Calculations on β-MoSi2 (P6222) with HSE06 yield a theoretical band-gap energy of 0.5 eV.

With HSE06, we obtain for CaBi2Te4 (R-3m) a theoretical band-gap energy of 1.6 eV.

Calculations on LuPtSn (P-62m) with r²SCAN yield a theoretical band-gap energy of 0.0 eV.

Calculations on InSn3Bi (P21/m) with r2SCAN+rVV10 yield a theoretical band-gap energy of 0.0 eV.

With HSE06, we obtain for RbPrO2 (R-3m) (remark: 4f levels left out) a theoretical band-gap energy of 4.8 eV.

With G0W0 with spin-orbit coupling, we obtain for Ga3AlN4 (Pm) a theoretical band-gap energy of 4.1 eV. As measured, Ga3AlN4 (alloy, P63mc) has a band gap of 3.95 eV (film, 106 nm, 300 K, spectroscopic ellipsometry).

With HSE06, we obtain for wurtzite-stannite Cu2CdGeS4 (Pmn21) a theoretical band-gap energy of 1.7 eV. When Cu2CdGeS4 (Pmn21) is measured, the band gap is 2.05 eV (orthorhombic).

Calculations on wurtzite-derived Zn3MoN4 with HSE06 yield a theoretical band-gap energy of 3.4 eV.

Calculations on AuGaTeS (Cc) with HSE06 yield a theoretical band-gap energy of 2.1 eV.

With HSE06, we obtain for Cu2ZnSiSe2S2 (Pc) a theoretical band-gap energy of 2.6 eV.

With HSE06, we obtain for KGe3As3 (Pnma) a theoretical band-gap energy of 1.5 eV.

With HSE06, we obtain for La3NbO7 (Pnma) a theoretical band-gap energy of 4.6 eV. As measured, La3NbO7 (phase not stated) has a band gap of 3.9 eV (powder).

With r²SCAN, we obtain for SrAlSiN3 (P21) a theoretical band-gap energy of 3.9 eV.

Calculations on Ca3Ag2Al7 (R-3m) with r²SCAN yield a theoretical band-gap energy of 0.0 eV.

With DD-r2SCANH, we obtain for antifluorite Mg2Si a theoretical band-gap energy of 0.7 eV. In the lab, Mg2Si (Fm-3m) shows a band gap of 0.77 eV (extrapolated to 0 K).

With an optimally tuned hybrid with spin-orbit coupling, we obtain for Ag2TeO3 (P21/c) a theoretical band-gap energy of 4.5 eV.